Computed values

gadolinium diiodide [R3m]
functional: r²SCAN+rVV10
volume per atom: 36 Å3/atom

SnMg7 [I4/mmm]
functional: r2SCAN
volume per atom: 22 Å3/atom

IrRu3Y2Ge4 [P-4m2]
functional: r2SCAN
volume per atom: 18 Å3/atom

Ca4Li3KCl12 [Im-3]
functional: r²SCAN+rVV10
volume per atom: 25 Å3/atom

C14H13AgClN5O4 [P2_1/m]
functional: r²SCAN+rVV10
volume per atom: 10 Å3/atom

Rh2SrSb2 [C2/m]
functional: r2SCAN
volume per atom: 23 Å3/atom

Mn2CuBa2F14 [C2/c]
functional: r²SCAN+U
volume per atom: 14 Å3/atom

Ba2Pt2Ga [C2/c]
functional: r2SCAN
volume per atom: 26 Å3/atom

CoAg2F4 [Pbca]
functional: r²SCAN+U
volume per atom: 14 Å3/atom

Li(NH3)B3H8 [Cc]
functional: r²SCAN+rVV10
volume per atom: 8 Å3/atom
experiment: volume 9.41 Å³/atom (200 K, diffraction)

HgLiRb2Cl5 [Cmc2_1]
functional: r²SCAN+rVV10
volume per atom: 28 Å3/atom

YRh5SnP2 [P4/mmm]
functional: r2SCAN
volume per atom: 15 Å3/atom

NiPd2 [Immm]
functional: r2SCAN
volume per atom: 14 Å3/atom

Cu2LiSbS4 [I-42m]
functional: r2SCAN
volume per atom: 20 Å3/atom

SnBiCsSe4 [P2_1/m]
functional: r²SCAN+rVV10
volume per atom: 34 Å3/atom

ScGdGe2O7 [C2]
functional: r2SCAN
volume per atom: 13 Å3/atom

IrY4Ge8 [Pmm2]
functional: r2SCAN
volume per atom: 21 Å3/atom

Cs2GeTe3 [C2/m]
functional: r²SCAN+rVV10
volume per atom: 44 Å3/atom

Ag8SeCl6 [R-3]
functional: r2SCAN
volume per atom: 22 Å3/atom

In4Mg2Sr [I4/mmm]
functional: r2SCAN
volume per atom: 26 Å3/atom

La4Te3 [C2/m]
functional: r²SCAN+rVV10
volume per atom: 36 Å3/atom

AcH2I [P-3m1]
functional: r²SCAN+rVV10
volume per atom: 23 Å3/atom

V3MgY4O12 [P-1]
functional: r²SCAN+U
volume per atom: 11 Å3/atom

NaMg3C4O12 [R32]
functional: r2SCAN
volume per atom: 10 Å3/atom